LDA gives Y-doped wurtzite GaN with Y on 33.3% of cation sites ((0001) film, biaxial strain ε = +3%, one quasi-random cation arrangement in a Ga32Y16N48 cell) (remark: not checked against measurements) a unit-cell dimension a of 3.468 angstrom and a lattice parameter c of 5.073 angstrom.
r²SCAN predicts that the noncentrosymmetric orthorhombic Pca2₁ polymorph of ZrO2 ((011) epitaxial film, in-plane biaxial strain +1%) (remark: not checked against measurements) has a unit-cell dimension a of 5.339 angstrom, a b-axis lattice parameter of 5.073 angstrom and a lattice parameter c of 5.106 angstrom.
GGA-PBEsol gives AlN in the flat-layer P6_3/mmc-type hexagonal structure (planarity imposed), with Ca on 8.33% and Ta on 4.17% of cation sites (zero pressure, one Al42Ca4Ta2N48 SQS) (remark: not checked against measurements) a unit-cell dimension a of 3.372 angstrom and a lattice parameter c of 4.228 angstrom.
r2SCAN+rVV10 predicts that Mg-Hf co-doped wurtzite Al0.67Sc0.33N with 4.17% Mg and 4.17% Hf on the cation sites (zero pressure, one Al28Sc16Hf2Mg2N48 SQS) (remark: not checked against measurements) has a unit-cell dimension a of 3.298 angstrom and a lattice parameter c of 4.994 angstrom.
LDA gives Mg-Zr co-doped wurtzite AlN with 8.33% Mg and 8.33% Zr on the cation sites ((0001) film, biaxial strain ε = 0%, one quasi-random cation arrangement in an Al40Mg4Zr4N48 cell) (remark: not checked against measurements) a unit-cell dimension a of 3.158 angstrom and a lattice parameter c of 4.965 angstrom.
GGA-PBEsol predicts that Hf0.5Zr0.5O2 (polar orthorhombic Pca2₁) doped with Er on 6.25% of the cation sublattice and charge-balanced by vacancies on 1.56% of O sites ((001) film, biaxial strain ε = +2%, one quasi-random cation arrangement in a Hf15Zr15Er2O63 cell) (remark: not checked against measurements) has a unit-cell dimension a of 5.357 angstrom, a b-axis lattice parameter of 5.150 angstrom and a lattice parameter c of 5.021 angstrom.
r²SCAN predicts that LaNiSi (space group I41md) has a length of lattice vector a of 4.193 angstrom and a c of 13.948 angstrom. As measured, it has a = 4.178, c = 14.066 Å (powder XRD).
RPBE gives half-Heusler MgNiBi (space group F-43m) a length of lattice vector a of 6.345 angstrom. Measurements on it find a = 6.166 Å (cubic fluorite-like).
r2SCAN+rVV10 predicts that rocksalt-structured AlN with 4.17% of its cation sites taken by Mg and 2.08% by V (zero pressure, one Al45Mg2VN48 SQS) (remark: not checked against measurements) has a unit-cell dimension a of 4.048 angstrom.
r²SCAN gives CoLaGe3 (space group I4mm, no. 107) a length of lattice vector a of 4.342 angstrom and a c of 9.847 angstrom. In the lab, it shows a = 4.351, c = 9.872 Å (tetragonal BaNiSn3 type, 300 K, powder X-ray diffraction).
r2SCAN+rVV10 gives layered hexagonal (held flat) AlN with Mg on 16.7% of the cation sites and Ta on 8.33% of the cation sites (clamped to the wurtzite phase's (0001) plane at +3% biaxial strain, one quasi-random Al36Mg8Ta4N48 cell) (remark: not checked against measurements) a unit-cell dimension a of 3.275 angstrom and a lattice parameter c of 4.294 angstrom.
r2SCAN+rVV10 gives vacancy-compensated Ga-doped rocksalt Zn0.67Mg0.33O (Ga on 12.5% and vacancies on 6.25% of all cation sites) (zero pressure, one Zn23Mg16Ga6O48 SQS) (remark: not checked against measurements) a unit-cell dimension a of 4.217 angstrom.